1. Be3 N10 Si5 Zn2 (Pc): DD-r2SCANH with spin-orbit coupling calculated bandgap energy 7.12 eV
2. Cr2MnC2 (Cmcm): PBEsol mean atomic volume 8.5 Å3/atom
3. NaLa2OsO6 (P21/c), neutral O vacancy: r2SCAN vacancy-induced change in total magnetic moment 0.00 μB
4. Ge1 Mn1 O7 S1 (P-3): r2SCAN+rVV10 ΔEf -1.63 eV/atom
5. Mo1 Ta5 Te4 (Cmmm): LDA modulus of rigidity 32 GPa, Young's modulus of elasticity 84 GPa
6. ZrTaC2 (P63/mmc), (10-10) surface: r2SCAN vacuum work function 3.76 eV
7. Cr1 Hg3 O5 (P3): r2SCAN modulus of rigidity 14 GPa, Young's modulus of elasticity 37 GPa
8. Ga1 In3 P4 (P-4m2): r2SCAN+rVV10 ΔEf -0.37 eV/atom
9. Ga1 In1 Rh2 (P4/mmm), (103) face: r2SCAN vacuum work function 4.57 eV
10. Y3Hf4N8 (R-3m): r2SCAN mean atomic volume 12.9 Å3/atom
11. Ca1 Lu4 Na1 O8 Rb1 (P2/c): r2SCAN area-averaged γ of the equilibrium crystal shape (ECS) 0.58 J m-2, dominant facet family's share of the equilibrium crystal shape (ECS) area 55 %, Wulff shape flatness 2.95, elongation of the Wulff shape 1.02, sphericity Ψ of the equilibrium particle shape 0.71, ΔEf (5 nm particle) -3.195 eV/atom
12. Li2BiSbSe4 (R-3m): r2SCAN+rVV10 net magnetization 0.00 μB/atom
13. Na2 Nb1 Ta1 Te4 (P-6m2), (11-20) face: r2SCAN+rVV10 surface energy per unit area 0.81 J m-2
14. Ba1 La1 Os2 S1 Sn1 Zr3 (P4/nmm): PBEsol modulus of rigidity 43 GPa, Young's modulus of elasticity 110 GPa
15. Al1 Ga1 Mo1 (Amm2): r2SCAN+rVV10 ΔEf -0.27 eV/atom
16. As4 Ga3 In1 (I-42m): evGW0 calculated bandgap energy 1.19 eV [measured: In0.25Ga0.75As (alloy, F-43m): band gap 1.18 eV (film, strained on GaAs, optical measurement)]
17. Cl6 Pm1 Tl3 (P21/c), (10-1) face: r2SCAN+rVV10 (remark: perhaps lowered by a distortion) surface energy per unit area 0.23 J m-2
18. Fe2 O6 Te1 (P321): r2SCAN+rVV10 mean atomic volume 10.6 Å3/atom [measured: Fe2 O6 Te1 (P42/mnm): volume 10.71 Å³/atom (diffraction)]
19. I3 Rb1 Sc1 (P63/mmc): HSE06 calculated bandgap energy 1.19 eV
20. Ga1 Ir5 Ta4 (P2/m): r2SCAN ΔEf -0.59 eV/atom
21. K1 La2 Na1 O4 (Pmma): r2SCAN net magnetization 0.00 μB/atom
22. Al1 Mo6 Ti2 (P-3m1): r2SCAN net magnetization 0.00 μB/atom
23. Mg2Zr3N5 (C2/m), (301) surface: r2SCAN surface energy per unit area 1.34 J m-2
24. Al9 Ba3 Cs1 Mg7 N16 (P1): r2SCAN modulus of rigidity 88 GPa, Young's modulus of elasticity 216 GPa